Calculated properties

- intermetallic HfAuGa in P$\bar{6}$m2, +4.5% (0001) biaxial strain: GGA-PBE density of states within about 0.2 eV of the Fermi level 0.470 states/eV per atom, energy relative to the unstrained cell 57.09 meV/atom, mean in-plane stress, positive in tension 10.35 GPa
- PbO, sheet, on the lattice of SnO: DFT-LDA electron affinity 2.12 eV
- W2SSe3 in P-6m2, P-6m2 order with 15% unlike pairs: HSE06@PBE calculated band gap 1.14 eV
- Al1 As2 Ga2 Sb1 in P3m1: r²SCAN (remark: doubtful: the gap is so narrow that the bands may be crossed or inverted) calculated band gap 0.09 eV
- wurtzite aluminium antimonide: GGA-PBE shear modulus (Hill average) 28.18 GPa, Young's modulus (Hill average) 71.05 GPa, elastic constant C11 91.00 GPa, elastic constant C12 33.14 GPa, elastic constant C13 23.17 GPa [measured: AlSb (F-43m): shear modulus 33 GPa (polycrystal, 298 K), Young's modulus 83 GPa (polycrystal, 298 K)]
- rutile vanadium(IV) oxide in P4$_2$/mnm, +2.4% biaxial (110) strain at constant perpendicular cell length: PET-OMat-S (machine-learned potential) (remark: doubtful: it relaxed to a cell whose proportions differ from the given one's by over 8%) energy relative to the unstrained cell 19.80 meV/atom, mean in-plane stress, positive in tension 12.14 GPa
- cupric ferrite (CuFe$_2$O$_4$) in Fd$\bar{3}$m: PET-OMat-S (machine-learned potential) lowest optical phonon at the zone centre (negative if imaginary) 131.8 cm⁻¹
- KAlMo2O8 in P-3m1, -1.2% biaxial strain in the (0001) plane: GGA-PBE calculated smallest direct gap 3.903 eV
- HfO2 in P3121, +3% shear strain between [11-20] and [1-100]: HSE06@PBE calculated band gap 6.02 eV [measured: unstrained HfO2 (P21/c): band gap 5.9 eV]
- lead zirconate titanate 50/50 (Pb$_2$ZrTiO$_6$) in P4/mmm, P = 7.5 GPa: DFT-LDA hole mass (harmonic mean over directions) 0.397 m_e
- zinc platinum oxide ZnPtO$_3$ in Cmcm, P = 2 GPa: r²SCAN (remark: doubtful) hole mass (harmonic mean over directions) 1.430 m_e
- rutile iridium(IV) oxide: GGA-PBEsol resistivity times mean free path, ρλ (along c) 15.41 10⁻¹⁶ Ω m²
- cesium copper fluoride Cs$_2$CuF$_6$ in Fm$\bar{3}$m, uniaxial strain ∥ [111]: -3%: GGA-PBE lattice constant a 9.096 Å, density 3.917 g/cm³, mean distance to the nearest neighbour 2.165 Å, shortest distance from Cs to its first shell of neighbours 3.192 Å, longest distance from Cs to its first shell of neighbours 3.282 Å, mean transverse strain 1.081 % [measured: unstrained Cs2CuF6 (K2PtCl6 type, Fm-3m): a = 8.876 Å]
- Nb1 Sb1 Se4 in P$\bar{6}$m2: DFT-LDA calculated band gap 0.00 eV
- chalcopyrite magnesium silicon nitride in I$\bar{4}$2d, P = 5 GPa: GGA-PBE change in volume -2.711 %
- Hf5ZrN6 in C2/m: r²SCAN density of states within about 0.4 eV of the Fermi level 0.289 states/eV per atom